DFT results

Crystal & Space group & System & Method & Volume [Å³/atom] & experimental value \\
\hline
Ga$_4$Pt$_4$Ac$_3$ & Immm, no. 71 & - & DFT (r2SCAN) & 23 & - \\
Ta$_8$Zn$_7$CdO$_{28}$ & C2, no. 5 & - & r²SCANh & 13 & - \\
FeSbTe & P21/c & no spin & DFT (r2SCAN) & 20 & - \\
Rb2SnAs2Se6 & P-3 & - & r²SCAN+rVV10 & 30 & - \\
Cu$_{24}$SbP$_7$Se$_{16}$S$_{16}$ & Cm, no. 8 & - & r²SCANh & 19 & - \\
Er3InSe2 & Immm & - & DFT (r2SCAN) & 25 & - \\
Y$_4$Ba$_3$O$_9$ & R32, no. 155 & - & r²SCAN+rVV10 & 17 & - \\
Al$_8$CoBe$_8$Si$_7$N$_{24}$ & P1, no. 1 & - & PBE0 & 9 & - \\
YNiCu & Pmma & - & DFT (r2SCAN) & 18 & - \\
α-strontium carbodiimide & Pnma, no. 62 & - & r²SCAN+rVV10 & 16 & SrCN2 (R-3m): volume 17.12 Å³/atom (293 K, diffraction) \\
sodium tetrachloroindate & Pbcn, no. 60 & - & r²SCAN+rVV10 & 25 & - \\
MgGeB$_2$O$_6$ & R$\bar{3}$, no. 148 & - & r²SCAN+U & 9 & - \\